SCAN run on La3Y3TaNbO14 (P1) (remark: doubtful) finished: electron effective mass = 1.67 electron masses
PET-OMat-S (machine-learned potential) run on Sn5Ge5Si2 (Cm), +5.4% shear, axes [100] and [010] finished: energy relative to the unstrained cell = 9.531 meV/atom, shear stress = 2.006 GPa
PBE run on ordered GeZr0.5Ti0.5O3 (I4mm) (remark: doubtful: it relaxed to a cell whose proportions differ from the given one's by over 8%; without LO-TO splitting) finished: highest zone-center phonon = 842 cm⁻¹
LDA run on C54 titanium disilicide (Fddd) finished: volume = 13.6 Å³ per atom; vs experiment: volume = 14.14 Å³/atom (diffraction)
PBE run on ordered Ba0.5Ca0.5TiO3 (P4/mmm), +1.8% shear, axes [110] and [001] finished: energy relative to the unstrained cell = 0.464 meV/atom, shear stress = 1.342 GPa
GLLB-SC run on ZrSSe, 2D sheet, in-plane strain: -0.8%, biaxial finished: hole mass (harmonic mean over directions) = 0.247 m_e
LDA run on brannerite-type zinc metavanadate, uniaxially strained by -1.2% along [010] finished: hole mass (harmonic mean over directions) = 1.123 m_e, energy relative to the unstrained cell = 0.953 meV/atom, uniaxial stress, positive in tension = -2.446 GPa
HSE06@PBE run on InGaSe2, sheet, +1% biaxial strain in its plane finished: computed smallest direct gap = 2.458 eV